We ran r²SCAN+rVV10 on a (100)-oriented surface of MoGa2 (Fddd, No. 70) and found that its surface energy is 1.9 J/m².
We ran PBEsol+DMFT at 600 K with a fixed double counting on SrCa2Rh6P6 (Immm, No. 71) and found that its magnetic ions' share of the states at the poorer edge of the gap by DMFT, taken as 0 if there is no gap or a wide band sets it is 0.00 %.
In the lab, PaO2 (Fm-3m) shows a volume of 14.00 Å³/atom (diffraction). We ran r²SCAN on fluorite PaO2 and found that its volume is 13 Å³ per atom.
When NH3 (P213, No. 198) is calculated with r²SCAN+rVV10, the shear modulus is 7 GPa and the Young's modulus is 17 GPa.
We ran r²SCAN on Ti6PtZn (Pm-3, No. 200) and found that its shear modulus is 58 GPa and its Young's modulus is 152 GPa.
Measurements on LiBC4N4 (P-43m) find a density of 1.228 g/cm³ (cubic, calculated from X-ray cell). When LiBC4N4 (P-43m, No. 215) is calculated with r²SCAN, the density is 1.22 g/cm³, the energy above competing phases is 445 meV/atom and the cohesive energy is 5.76 eV/atom.
We ran GW (G0W0@r²SCAN) on LuGa(BO3)2 (R-3, No. 148) and found that its calculated band gap is 7.9 eV.
When Rb2Te2 (Pbam, No. 55) is calculated with the RPA on formation and cohesion (on r²SCAN's orbitals), the formation energy by the RPA is -1.04 eV per atom.
When Mg2GaSbN4 (Pmn21, No. 31) is calculated with r²SCAN, the density is 4.79 g/cm³, the energy above competing phases is 0 meV/atom and the cohesive energy is 4.06 eV/atom.
When MgInGaO4 (Imma) is calculated with HSE06, the calculated band gap is 3.7 eV.
When a (010)-oriented surface of Ga3BN4 (Cm, No. 8) is calculated with r²SCAN, the ionization energy is 5.6 eV.
Measurements on P4S10 (P-1) find a density of 2.03 g/cm³ (298 K). When P4S10 (P-1) is calculated with r²SCAN+D4, the density is 2.08 g/cm³ and the energy above competing phases is -8 meV/atom.
We ran r²SCAN on Ni2InSbO6 (R3) and found that its bulk modulus is 187 GPa.
In experiments on K2ZnTe2 (Ibam), the band gap is 3.0 eV (powder, optical). We ran HSE06 on K2ZnTe2 (Ibam, No. 72) and found that its calculated least direct gap is 3.09 eV.
Experimentally, Cu3(AsO4)2 (P21/c) has a volume of 11.89 Å³/atom (diffraction). We ran r²SCAN+U on lammerite-beta (Cu3(AsO4)2) and found that its volume is 12 Å³ per atom.
We ran r²SCAN on a (11-1)-oriented surface of NaCr2S4 (P2/m, No. 10) and found that its surface energy is 0.4 J/m².